Computed values

crystal  symmetry  case  method  calculated electronic band gap [eV]  expt.
Ba2SH2  P-3m1, no. 164  -  hybrid DFT (HSE06)  3.07  -
SnSrO2  Pmmn, no. 59  -  hybrid DFT (HSE06)  1.83  -
Al6PAs2Sb3  P3m1, no. 156  -0.75% biaxial strain in the (0001) plane  SCAN+rVV10  0.70  -
PtCo3Mo2  P-6m2, no. 187  -  HSE12  0.00  -
Al3GaInN5  R3m, no. 160  -  r2SCAN+D3(BJ)  1.50  -
CdTe  -  -  hybrid DFT (HSE06)  1.53  band gap 1.5 eV (sphalerite, at Γ)
LaPdSi  P-6m2  +1.2% uniaxial strain along [1-100]  hybrid DFT (HSE06)  0.00  -
Cu3Co3La3CaLi2  C2, no. 5  -  DFT (LDA)  0.00  -
BaLi2GeO4  I-42m, no. 121  -  DD-r2SCANH  7.35  -
Al2In2N3P  Cm, no. 8  +0.5% uniaxial strain along [001]  hybrid DFT (HSE06)  0.55  -
Zn2BeSe3  Imm2, no. 44  -  BLYP+U  1.67  -
WMoSe4  Cm  at 4 GPa  rVV10  0.71  Mo0.5W0.5Se2 (monolayer, P63/mmc): optical gap 1.65 eV (monolayer, 12 K, photoluminescence)
Zn2Pb4S3Se3  P3m1, no. 156  -  hybrid DFT (HSE06)  1.29  -
ZnCdSe2  Pmc21, no. 26  -  GW (G0W0@r2SCAN)  1.97  ZnCdSe2 (alloy, F-43m): band gap 2.1 eV (experimental value quoted from Adachi's 2009 compilation)
SrMgZn2F8  Cmmm  +2.4% biaxial strain in the (001) plane, other dimensions held  B1WC  6.60  -
Sc4SbTe4  C2/m, no. 12  -3% uniaxial strain along [001], other dimensions held  DFT (r2SCAN)  0.00  -